Simulation summary

[GW (G0W0@HSE06)] bixbyite indium(III) oxide in Ia-3: computed VBM–CBM gap = 3.34 eV [expt.: optical gap 3.7 eV (roughly, the onset of strong absorption, above a weak onset, at an unstated temperature)]
[DFT-HSE06] sodium metaphosphate in P-1: computed VBM–CBM gap = 7.20 eV
[DFT-HSE06] Pt2Sc2O7 in Fd-3m: computed VBM–CBM gap = 3.56 eV
[DFT-r2SCAN] Gd2Ti2O7 in Fd-3m: computed VBM–CBM gap = 3.18 eV [expt.: band gap 3.5 eV (cubic pyrochlore)]
[DFT-r2SCAN] 2H-niobium disulphide: computed VBM–CBM gap = 0.19 eV [expt.: band gap 0 eV (a metal, no gap)]
[DFT-HSE06] LuZnFeO4 in C2/m: computed VBM–CBM gap = 3.47 eV
[DFT-HSE06] BaCa2Br6 in P-31m: computed VBM–CBM gap = 5.93 eV
[GW (G0W0@r²SCAN)] Ba2LuNbO6 in Fm-3m: computed VBM–CBM gap = 4.93 eV
[r²SCAN+rVV10] KTcO4 in P21/c: computed VBM–CBM gap = 3.92 eV
[DFT-HSE06] magnesium orthotellurate in R-3: computed VBM–CBM gap = 5.10 eV
[DFT-HSE06] Al2SiO5 in Pnnm: computed VBM–CBM gap = 6.83 eV [expt.: band gap 9.2 eV (andalusite, 300 K, normal-incidence specular reflectance)]
[DFT-r2SCAN] Ti3FeAs2 in P21/m: computed VBM–CBM gap = 0.00 eV
[DFT-HSE06] rhombohedral cadmium titanium oxide: computed VBM–CBM gap = 4.66 eV [expt.: CdTiO3 (R-3): band gap 4.03 eV (film, 174.85 nm, UV-Vis transmission)]
[DFT-HSE06] InGa7N8 in Cm: computed VBM–CBM gap = 2.69 eV
[DFT-HSE06] Zn8Se7S in F-43m: computed VBM–CBM gap = 2.53 eV
[DFT-HSE06] 2H delafossite cuprous aluminate: computed VBM–CBM gap = 3.50 eV
[DFT-r2SCAN] Fe2CoSn in F-43m: computed VBM–CBM gap = 0.00 eV
[DFT-HSE06] CuPdS2 in P42/mmc: computed VBM–CBM gap = 0.00 eV
[DFT-r2SCAN] Mn2Co3Ga in Cmmm: computed VBM–CBM gap = 0.00 eV
[DD-r²SCANH with spin-orbit coupling] BiInS3 in P21/m: computed VBM–CBM gap = 1.56 eV [expt.: BiInS3 (Pnma): band gap 1.3 eV (film, 500 nm, optical absorption)]
[DFT-HSE06] Y2SeS2 in Pnma: computed VBM–CBM gap = 1.45 eV
[an optimally tuned hybrid] diphosphorus tetrachloride in P-1: computed VBM–CBM gap = 4.64 eV
[an optimally tuned hybrid] MgBeSi2P4 in I-4: computed VBM–CBM gap = 2.15 eV
[DD-RSH-CAM] Ca4MgO5 in C2/m: computed VBM–CBM gap = 7.40 eV
[r²SCAN+rVV10] BaSiSe3 in C2/m: computed VBM–CBM gap = 2.47 eV
[DFT-HSE06] brownmillerite (tetracalcium aluminoferrite): computed VBM–CBM gap = 3.24 eV
[r²SCAN0] calcium hafnate in R3c: computed VBM–CBM gap = 7.57 eV
[DFT-r2SCAN] Cs2LiBiF6 in Fm-3m: computed VBM–CBM gap = 5.39 eV
[DFT-HSE06] Mg2Al2Se4S in P-3m1: computed VBM–CBM gap = 2.36 eV
[DFT-HSE06] CuCdAlTe3 in Cm: computed VBM–CBM gap = 1.46 eV
[DFT-HSE06] Bi3In2Se7I in Pnma: computed VBM–CBM gap = 1.84 eV
[GW (G0W0@r²SCAN)] yttrium pyrosilicate in Fd-3m: computed VBM–CBM gap = 7.66 eV